DFT results

Formula & Space group & Theory & Remark & Heat of formation [eV atom⁻¹] & measured \\
\hline
trigonal Mo$_2$SeTe$_3$ & P3m1 & r2SCAN meta-GGA & doubtful: it includes the strain energy of another functional's geometry & -0.4 & - \\
GeHf3C3Sn & R3m & PET-OMAD-S (machine-learned potential) & - & 0.1 & - \\
fluorite-type Al$_2$Pt & Fm$\bar{3}$m & PET-OMat-S (machine-learned potential) & - & -0.9 & formation enthalpy -252 kJ/mol, or -0.8706 eV/atom (quoted from the de Boer and Pretorius compilations) \\
orthorhombic SnZr$_2$SiO$_8$ & Cmm2 & GGA-PBE & doubtful: it includes the strain energy of another functional's geometry & -2.6 & - \\
tetragonal VNbO$_4$ & P$\bar{4}$2$_1$m & GGA-PBE & doubtful: it includes the strain energy of another functional's geometry & -2.5 & - \\
monoclinic GeSi$_2$O$_6$ & C2 & MACE-MPA-0+D3(BJ) (machine-learned potential) & - & -2.6 & - \\
Mg6ZnO7 & R-3m & GGA-PBE & - & -2.5 & - \\
ScCu2InO4 & P2/m & SevenNet-0 (machine-learned potential) & - & -1.8 & - \\